Calculated properties

Calculations on trigonal ordered MoS1.5Se0.5 [P3m1] (+2.4% [11-20]/[0001] shear strain) with PET-OMAD-S+D3(BJ) (machine-learned potential) (remark: without LO-TO splitting) yield a highest zone-center phonon frequency of 461 cm-1. With PET-OMat-S (machine-learned potential), we obtain for hexagonal CoS [P63/mmc] (remark: doubtful: it relaxed to a cell whose proportions differ from the given one's by over 8%) a volume of 16 Å³/atom. With MACE-MPA-0 (machine-learned potential), we obtain for Li6FeCl8 [Fm-3m] a formation energy of -1.7 eV/atom. Calculations on rhombohedral YAlO3 [R-3] (pressure: 4.5 GPa) with PET-OMat-S (machine-learned potential) yield a volume of 11 Å³/atom. When YAlO3 (P63/mmc) at ambient pressure is measured, the volume is 12.34 Å³/atom (diffraction). Calculations on NiAuRuAl [Pmmm] (at 9 GPa) with GGA-PBE yield a density of states within about 0.2 eV of the Fermi level of 0.832 states/eV per atom and a mean Fermi velocity of 2.568 10⁵ m/s. With GGA-PBE, we obtain for orthorhombic MoAg [Pmma] (constrained to the MoIr lattice) a density of states within about 0.2 eV of the Fermi level of 0.691 states/eV per atom and a mean Fermi velocity of 4.570 10⁵ m/s. With PBE+D3(BJ), we obtain for rhombohedral ordered In0.5Ga0.5S [R3m] a mean electron effective mass of 0.16 m_e. With PET-MAD-S 1.6 (machine-learned potential), we obtain for rhombohedral ordered Mg0.5Hg0.5S [R3m] a volume of 24 Å³/atom.